Simulation summary

Crystal & Space group & System & Theory & Result & experiment \\
\hline
Fe$_3$CrAs$_3$ & P2$_1$/m, no. 11 & - & r²SCAN+rVV10 & ρ 6.19 g/cm^3; energy above the convex hull of competing phases 147 meV atom⁻¹; cohesive energy (E$_{coh}$) 4.01 eV per atom; N(E$_F$) 0.54 per eV per atom & - \\
CuAgBaSiSe$_4$ & I$\bar{4}$, no. 82 & - & an optimally tuned hybrid (PBE-based) & optimally tuned short-range exact-exchange fraction 33.3 %; position variance ⟨r²⟩ − ⟨r⟩² of the tuning Wannier function 2.56 Å² & - \\
Ca2(C2O4)(O2) & C2/m & - & r2SCAN meta-GGA & cell volume per atom 13.9 Å^3/atom & Ca2(C2O4)(O2) (R-3c): volume = 12.24 Å³/atom (diffraction) \\
MoScMnO$_4$ & Imma, no. 74 & - & r²SCAN+U & calculated min. direct gap 3.15 eV & - \\
Mg$_5$SiSb$_2$ & I$\bar{4}$m2, no. 119 & - & r2SCAN meta-GGA & cell volume per atom 26.2 Å^3/atom & - \\
SrK$_3$F$_5$ & P2$_1$/m, no. 11 & - & r2SCAN meta-GGA & E$_{form}$ -3.32 eV per atom & - \\
In2Cr2O7 & C2/m & - & r²SCAN+U & cell volume per atom 13.1 Å^3/atom & - \\
TiSiOF6 & P1 & - & r²SCAN+rVV10 & net magnetization 0.00 μB per atom & - \\
VSi$_2$O$_6$ & C2/c, no. 15 & - & r²SCAN+U & ρ 3.30 g/cm^3; energy above the convex hull of competing phases 64 meV atom⁻¹ & - \\
Al$_9$P & Pmm2, no. 25 & - & r2SCAN meta-GGA & E$_{form}$ -0.04 eV per atom & - \\
TiNi$_2$BaO$_6$ & P1, no. 1 & - & r²SCAN+U & cell volume per atom 12.3 Å^3/atom & - \\
Ti$_3$B$_2$ & Cmmm, no. 65 & - & r2SCAN meta-GGA & E$_{form}$ -0.60 eV per atom & - \\
Zn$_3$CuMg & Cm, no. 8 & - & r2SCAN meta-GGA & net magnetization 0.00 μB per atom & - \\
AlPO$_4$ (aluminium orthophosphate) & C2, no. 5 & - & r²SCAN+rVV10 & E$_{form}$ -2.85 eV per atom & AlPO4 (phase not stated): formation enthalpy = -1733.8 kJ/mol (single crystal, 298 K) \\
Mn$_8$Ca$_5$Sr$_3$O$_{24}$ & Pmc2$_1$, no. 26 & - & r²SCAN+U & max. atomic moment 2.54 Bohr magnetons; saturation magnetization 0.00 T; FM stabilisation energy against the most favourable competing order -35 meV per magnetic atom & - \\
LaBiHfO5 & P21/c & no spin & r²SCAN+rVV10 & ρ 8.21 g/cm^3; cohesive energy (E$_{coh}$) 6.52 eV per atom & - \\